{"formula": "Sn₂Ir", "sg": "Fm-3m, No. 225", "xc": "r2SCAN meta-GGA", "mean atomic volume [Å3/atom]": 21.5, "lab value": "volume 21.22 Å³/atom (diffraction)"}
{"formula": "Ir₃ThNaSi₃", "sg": "P4/nmm, No. 129", "xc": "r2SCAN+rVV10", "G-modulus [GPa]": 57, "Young modulus [GPa]": 145}
{"formula": "GeTe", "sg": "R-3m, No. 166", "xc": "r2SCAN+rVV10", "exfoliation energy per unit area [meV/Å^2]": 30.5, "non-dispersion part of the exfoliation energy [meV/Å^2]": 16.9}
{"formula": "Al₇Cu₁₆La₃Ca₃", "sg": "R3m, No. 160", "xc": "r2SCAN meta-GGA", "mean atomic volume [Å3/atom]": 16.8}
{"formula": "AlScSr₄O₆Cl₂", "sg": "Pmma, No. 51", "xc": "r2SCAN+rVV10", "formation energy per atom [eV/atom]": -3.32}
{"formula": "Mg₃BiI₃", "sg": "I4₁32, No. 214", "xc": "r2SCAN+rVV10", "formation energy per atom [eV/atom]": -0.81}
{"formula": "Bi₃Ca₂Sr₂K₃F₂₀", "sg": "Cmmm, No. 65", "case": "(111)-oriented surface", "xc": "r2SCAN meta-GGA", "surface energy σ [J m-2]": 0.45}
{"formula": "Ti₂PdO₆", "sg": "P4₂/mnm, No. 136", "xc": "r2SCAN meta-GGA", "bulk modulus B0 [GPa]": 231}
{"formula": "Al₆Zn₃SiP₄Se₈", "sg": "I-4, No. 82", "case": "(103)-oriented surface", "xc": "r2SCAN meta-GGA", "surface energy σ [J m-2]": 0.75}
{"formula": "LiSrYbAlSbSe2", "sg": "P63/mmc", "xc": "r2SCAN meta-GGA", "volumetric mass density [g/cm3]": 5.20, "decomposition energy (negative if stable) [meV atom⁻¹]": 43, "cohesive energy of the solid [eV/atom]": 3.85}
{"formula": "Sn₃Th₃Ba₂C", "sg": "P6₃/mcm, No. 193", "xc": "r2SCAN meta-GGA", "total magnetic moment per atom [μB per atom]": 0.00}
{"formula": "MAB phase AlMn₂B₂", "xc": "r2SCAN meta-GGA", "maximum on-site magnetic moment [μB]": 2.39, "saturation magnetization [T]": 0.00, "absolute spin polarisation at the Fermi level [%]": 0.00, "E(lowest non-FM order) − E(FM) [meV per magnetic atom]": -126, "lab value": "ordered moment 0.71 μB (for Mn, at 1.6 K, by neutron diffraction)"}
{"formula": "ScTi4N5", "sg": "Immm", "case": "(010) surface", "xc": "the study of adsorption in HSE06 (starting from r2SCAN's structures)", "energy of adsorption of OH from the Heyd–Scuseria–Ernzerhof (HSE06) functional [eV]": -1.18, "Cl adsorption energy (HSE06) [eV]": -2.03, "HSE06-calculated ΔE_Cl* − ΔE_OH* [eV]": -0.85}
{"formula": "Co₂Ge₃", "sg": "C2/c, No. 15", "xc": "r2SCAN meta-GGA", "formation energy per atom [eV/atom]": 0.02}
{"formula": "tetragonal Fe3B", "sg": "I-4", "case": "(100) surface", "xc": "r2SCAN meta-GGA", "surface energy σ [J m-2]": 2.63}
{"formula": "BaSi", "sg": "Cmcm, No. 63", "xc": "r2SCAN meta-GGA", "total magnetic moment per atom [μB per atom]": 0.00}
{"formula": "WZnN₂", "sg": "P6₃mc, No. 186", "xc": "r2SCANh", "theoretical VBM–CBM gap [eV]": 0.44}
{"formula": "HfCs₁₂SiTe₂F₁₆", "sg": "P4/mmm, No. 123", "xc": "HSE06 hybrid DFT", "theoretical VBM–CBM gap [eV]": 3.15}
{"formula": "Ta₃IrIn₃Bi₈SbO₂₈", "sg": "P1, No. 1", "case": "(01-1)-oriented surface", "xc": "r2SCAN meta-GGA", "remark": "may be polar", "surface energy σ [J m-2]": 0.92}
{"formula": "Sn₂Na₄Si₃O₁₂", "sg": "R-3c, No. 167", "xc": "r2SCAN meta-GGA", "total magnetic moment per atom [μB per atom]": 0.00}
{"formula": "CoLi₂O₂", "sg": "P-3m1, No. 164", "xc": "r2SCAN+U+rVV10", "mean atomic volume [Å3/atom]": 8.5}
{"formula": "Ir₄Re₃", "sg": "P6₃/m, No. 176", "case": "(21-31)-oriented surface", "xc": "r2SCAN meta-GGA", "surface energy σ [J m-2]": 3.38}
{"formula": "ordered Sn₀.₈₇₅Ge₀.₁₂₅O₂", "sg": "Immm, No. 71", "case": "(100)-oriented surface", "xc": "r2SCAN meta-GGA", "ionization potential [eV]": 7.75}
{"formula": "Rh₃SbTe₂", "sg": "Cmcm, No. 63", "case": "(010)-oriented surface", "xc": "r2SCAN meta-GGA", "remark": "on the second side of (010), next to Rh", "dissociative chemisorption energy of H₂ with fragments on neighbouring sites at the r²SCAN level [eV]": -0.12}
{"formula": "Pr₂Te₃O₁₂", "sg": "P-3m1, No. 164", "case": "element: O", "xc": "r2SCAN meta-GGA", "surface V_O formation energy [eV]": 0.20}
{"formula": "Al₃Pt₆Ge₂Si", "sg": "P2₁, No. 4", "case": "(30-2)-oriented surface", "xc": "DFT (PBEsol)", "WF [eV]": 4.45}
{"formula": "Cs3RbLi3Te3", "sg": "P4/nmm", "xc": "r2SCAN+rVV10", "mean atomic volume [Å3/atom]": 39.2}
{"formula": "Be₃MgTe₄", "sg": "P-4m2, No. 115", "xc": "r2SCAN+rVV10", "G-modulus [GPa]": 28, "Young modulus [GPa]": 73}
{"formula": "Pt₂NiTa", "sg": "I4/mmm, No. 139", "case": "(001)-oriented surface, spin polarization neglected", "xc": "r2SCAN meta-GGA", "WF [eV]": 4.62}
{"formula": "Zn₂Li₅N₃", "sg": "R-3m, No. 166", "case": "elements: metals", "xc": "r2SCAN meta-GGA", "minimum site-exchange energy of two unlike atoms [eV]": 0.22}
{"formula": "infinite-layer CuCaO₂", "case": "(112)-oriented surface", "xc": "r2SCAN meta-GGA", "ionization potential [eV]": 4.76}
{"formula": "Na₂B₅C₂N₃", "sg": "C222₁, No. 20", "xc": "r2SCAN meta-GGA", "G-modulus [GPa]": 77, "Young modulus [GPa]": 189}